DFT results

| crystal | symmetry | case | theory | remark | result | lab value |
|---|---|---|---|---|---|---|
| Sb2STe2 | - | sheet | PBE0@PBE | doubtful | ionization potential (IP) 6.20 eV | - |
| 4H-carborundum | #186 | at 6 GPa | DFT-PBEsol | - | min. optical phonon freq. at Γ (imag. as negative) 188.2 1/cm; relative permittivity εr (electronic contribution, averaged over directions) 7.118 | SiC (4-layer polytype, P63mc) at ambient pressure: electronic permittivity = 6.78 (along c, fit to measured refractive indices) |
| Sr2YInSe5 | Cmc21 | on the lattice of Ba2YInSe5 | HSE06@PBE | - | computed minimum vertical band gap 2.035 eV | - |
| SbSeS | #12 | - | PET-OMat-S+D3(BJ) (machine-learned potential) | without LO-TO splitting | highest-frequency Γ mode without LO–TO splitting 455 1/cm | - |
| CuZr | #166 | - | PET-OMat-S (machine-learned potential) | - | heat of formation 0.14 eV per atom | - |
| TiPtSe4 | #164 | (0001)-plane biaxial strain: +2% | rev-vdW-DF2 | - | mean atomic volume 21.9 Å³ per atom | - |
| Heusler MnCo2Sb | Fm-3m | - | DFT-PBEsol | - | Fermi velocity averaged over the Fermi surface 3.556 10⁵ m/s; largest on-site spin moment 3.312 μ_B | - |
| PbHgS2 | #166 | - | PET-MAD-S 1.6 (machine-learned potential) | - | heat of formation -0.39 eV per atom | - |
| CaCdCr2O6 | #26 | - | PBE+U | - | heat of formation -2.17 eV per atom | - |
| KSn4P3O12 | #161 | - | DFT-PBE | - | hole effective mass (harmonic mean over directions) 2.219 m_0 | - |
| Mg4H7F | Amm2 | -1.5% uniaxial strain along [010] | DFT-PBEsol | - | longest H–neighbour distance in the first coordination sphere 1.967 Å; mean ε_trans 0.154 % | - |
| TaNbN2 | #44 | (100)-plane biaxial strain: -2% | PW91 | - | mean atomic volume 10.7 Å³ per atom | - |
| In3BN4 | #8 | - | DFT-PBE | - | heat of formation 0.04 eV per atom | - |
| ZrTiN | Cmmm | +2% uniaxial strain along [010], other dimensions held | DFT-PBE | - | density of states N(E) averaged over approximately EF ± 0.2 eV 0.575 states/eV per atom; E_strain 6.287 meV/atom; uniaxial stress (tension positive) 6.741 GPa | - |
| Ta8Nb2B5 | #12 | - | DFT-PBEsol | - | heat of formation -0.37 eV per atom | - |
| Ta3WS8 | #44 | (010)-plane biaxial strain: +2.4% | PBE+D3(BJ) | doubtful | density of states N(E) averaged over approximately EF ± 0.4 eV 0.516 states/eV per atom | - |